AsIn5N2P2 (Imm2, orthorhombic)
functional: EV93
remark: doubtful: so small a gap may close between the k-points
calculated band gap: 0.05 eV

As (C2/m, monoclinic)
functional: LDA (VWN)
density of states within about 0.4 eV of the Fermi level: 0.134 states/eV per atom

CrTi2 (Cmcm, orthorhombic), -1% biaxial strain in the (001) plane
functional: r²SCAN
longest distance from Cr to its first shell of neighbours: 2.443 Å
strain normal to the (001) plane: 0.971 %

delta-AuSn (P63/mmc, hexagonal)
functional: AM05
volume: 22.4 Å³/atom
experiment: volume = 22.35 Å³/atom (diffraction)